Computed values

Cd3SSeTe (Imm2) (-1% biaxial strain in the (001) plane) was studied in DFT-PBE, where its energy relative to the unstrained cell equals 0.956 meV/atom and its mean in-plane stress, positive in tension equals -0.434 GPa.
Within GFN1-xTB (tight binding), SiC (P-6m2) (+3.6% biaxial strain in the (0001) plane) is found to have a volume of 16.8 Å³ per atom. When unstrained SiC (27-layer polytype, R3m) is measured, the volume is 10.34 Å³/atom (diffraction).
Within PET-OMat-S (machine-learned potential), fluorite CdF2 (Fm-3m) is found to have a volume of 13.8 Å³ per atom. As measured, it has a volume of 13.03 Å³/atom (diffraction).
GaAlPAs (Pmc21) (+3.6% shear strain between [001] and [010]) was studied in LAK (remark: doubtful), where its mean electron mass equals 0.27 electron masses.
Ti3HfO8 (Immm) (+2.25% biaxial strain in the (001) plane, other dimensions held) was studied in DFT-PBEsol, where its hole mass (harmonic mean over directions) equals 2.368 m_e, its energy relative to the unstrained cell equals 20.06 meV/atom and its mean in-plane stress, positive in tension equals 12.92 GPa.
Within SevenNet-0 (machine-learned potential), Ga3In5 (C2/m) (remark: doubtful) is found to have a lowest optical phonon at the zone centre (negative if imaginary) of -58.26 cm⁻¹.
Within DFT-r2SCAN, Al3CoTi2 (P4mm) is found to have a density of states within about 0.2 eV of the Fermi level of 0.756 states/eV per atom.
fcc Fe was studied in revPBE (remark: not the ground state), where its density of states within about 0.2 eV of the Fermi level equals 1.428 states/eV per atom, its mean Fermi velocity equals 3.809 10⁵ m/s, its spin polarisation near the Fermi level equals 17.13 % and its largest spin moment on one atom equals 1.081 μB. As measured, it has an ordered moment of 0.7 μB (γ, for Fe, neutron diffraction).
ZrVS3Se (P3m1) was studied in PBE+D3(BJ), where its largest spin moment on one atom equals 1.115 μB.
Within DFT-PBEsol, α-AlAsO4 (on the lattice of AlPO4) is found to have a mean electron mass of 0.49 electron masses.
GaAlAsSb (P3m1) was studied in PET-OMAD-S (machine-learned potential), where its volume equals 25.6 Å³ per atom.
NiAgAsO4 (Cmcm) was studied in PBE+U, where its largest spin moment on one atom equals 1.820 μB.
InPN2 (P3m1) was studied in DFT-PBEsol, where its density equals 5.011 g/cm³, its mean distance to the nearest neighbour equals 1.802 Å, its lattice constant a equals 2.972 Å, its lattice constant c equals 7.530 Å and its mean distance from the P site to its first shell of neighbours equals 1.544 Å.
Zn2STe (R3m) was studied in MACE-MPA-0 (machine-learned potential), where its volume equals 24.7 Å³ per atom.
GaCoMgO4 (Imma) was studied in DFT-r2SCAN, where its largest spin moment on one atom equals 0.000 μB.
Within MACE-MPA-0 (machine-learned potential), rhombohedral NbNaO3 (R3c) is found to have a volume of 12.6 Å³ per atom. Experiment gives it a volume of 11.93 Å³/atom (84 K, diffraction).
Within DFT-PBEsol, cubic ZnS is found to have a volume of 19.2 Å³ per atom. In experiments on it, the volume is 19.84 Å³/atom (diffraction).
Within rev-vdW-DF2, a freestanding sheet of HfSe2 is found to have an electron affinity of 5.03 eV.
Within DFT-PBE, Zr2AlN (P63/mmc) (-1% biaxial strain in the (0001) plane) is found to have a density of states within about 0.2 eV of the Fermi level of 0.397 states/eV per atom, an energy relative to the unstrained cell of 3.019 meV/atom and a mean in-plane stress, positive in tension of -2.847 GPa.
Within GFN1-xTB (tight binding), NbTi4N5 (R-3m) (remark: without LO-TO splitting) is found to have a top optical phonon of 474 cm⁻¹.
Within DFT-PBEsol, CoRhMn2Ge2 (P-6m2) is found to have a density of states within about 0.2 eV of the Fermi level of 0.708 states/eV per atom, a spin polarisation near the Fermi level of -10.98 % and a largest spin moment on one atom of 2.688 μB.
Within DFT-PBEsol, TiSi5N8 (F-43m) is found to have an elastic constant C44 of 230.2 GPa, a Poisson's ratio (Hill average) of 0.241, a longitudinal speed of sound in a polycrystal of 11.35 km/s, a transverse speed of sound in a polycrystal of 6.629 km/s and an elastic Debye temperature of 1062 K.
Within MACE-MPA-0 (machine-learned potential), Nb3HfO8 (Immm) (-2.4% biaxial strain in the (001) plane, other dimensions held) is found to have an energy relative to the unstrained cell of 26.93 meV/atom and a mean in-plane stress, positive in tension of -15.68 GPa.
Within DFT-PBE, Nb2LiKO6 (R3) (-2% biaxial strain in the (0001) plane) is found to have a volume of 15.2 Å³ per atom.